DFT results

* trigonal BaAlSiH (space group P3m1, No. 156): PBEsol lattice parameter a 4.299 Å, c-axis lattice parameter 5.073 Å, ρ_calc 3.955 g cm⁻³, average nearest-neighbor distance ⟨d_NN⟩ 2.140 Å, mean nearest-neighbour (NN) distance of silicon for a coordination number of 3 2.512 Å [expt.: a = 4.309 Å (powder)]
* Cu2ZnO3 (space group P-3m1): PBEsol V/N 9.4 Å3/atom
* rock-salt LiI: PBE hole effective mass (harmonic mean over directions) 0.775 m_e
* rhombohedral NaNCO (space group R3m, No. 160), +1.5% (0001) biaxial strain, out-of-plane dimension fixed: WC computed energy gap 4.51 eV
* rock-salt BaSe (space group Fm-3m), at 6 GPa: PBEsol (remark: without LO-TO splitting) maximum zone-center phonon frequency (no LO-TO splitting) 134 cm-1 [expt.: BaSe (Fm-3m) at ambient pressure: highest zone-centre phonon 100 cm⁻¹ (infrared reflection TO mode)]
* KLi2Sb (space group Fm-3m): PBEsol effective mass of electrons 0.47 m_e
* hexagonal PdTe, at a pressure of 1 GPa: rev-vdW-DF2 lowest optical phonon frequency at Γ (imaginary shown as negative) 81.55 cm-1
* L12 NbRh₃: PET-OMAD-S (machine-learned potential) Hill shear modulus 145.6 GPa, polycrystalline Young's modulus (Hill) 365.5 GPa, elastic modulus C11 390.5 GPa, elastic modulus C12 178.4 GPa, elastic modulus C44 179.9 GPa, ν (Hill average) 0.256